Q: What does SCAN give for rhombohedral RbLuAsI (space group R3m, #160) (under 4 GPa pressure)?
A: The cell volume per atom is 30.4 Å³ per atom.

Q: What does EAM (force field) give for monoclinic NiAl4 (space group C2/m, #12) (under 5 GPa pressure)?
A: The cell volume per atom is 13.8 Å³ per atom.

Task: estimate the DFT-PBEsol result for IrNiCu4Ga4 (space group P4mm).
Answer: cell volume per atom 12.8 Å³ per atom

Q: What does DFT-PBE give for cubic AuGa3 (space group Pm-3n, #223) (under 5 GPa pressure)?
A: The cell volume per atom is 17.4 Å³ per atom.

Q: What does Stillinger-Weber (force field) give for Cd4ZnSeS4 (space group Cm) (-1.2% uniaxial strain along [010])?
A: The cell volume per atom is 24.1 Å³ per atom.

Task: estimate the PET-OMAD-S (machine-learned potential) result for CaN2 (space group I4/mmm).
Answer: cell volume per atom 12.4 Å³ per atom

Task: estimate the DFT-PBEsol result for monoclinic ordered Zr0.25Ti0.75Si2 (space group Cm, #8).
Answer: cell volume per atom 14.6 Å³ per atom

Q: What does AM05 give for tetragonal hafnium dioxide?
A: The cell volume per atom is 10.9 Å³ per atom.
When HfO2 (P21/c) is measured, the volume is 11.53 Å³/atom (diffraction).

Q: What does PET-OMat-S (machine-learned potential) give for orthorhombic BaMnPbBi (space group Imm2, #44) (under uniaxial strain of +2.4% in the [001] direction) (remark: doubtful: it relaxed to a cell whose proportions differ from the given one's by over 8%)?
A: The cell volume per atom is 33.7 Å³ per atom.

Q: What does vdW-DF give for monoclinic WMo3S3Te5 (space group Pm, #6)?
A: The cell volume per atom is 25.8 Å³ per atom.

Q: What does DFT (LDA) give for half-Heusler yttrium platinum antimonide?
A: The cell volume per atom is 22.6 Å³ per atom.
As measured, it has a volume of 23.05 Å³/atom (diffraction).

Q: What does PET-OMAD-S (machine-learned potential) give for trigonal NbMoN2 (space group P-3m1, #164)?
A: The cell volume per atom is 10.2 Å³ per atom.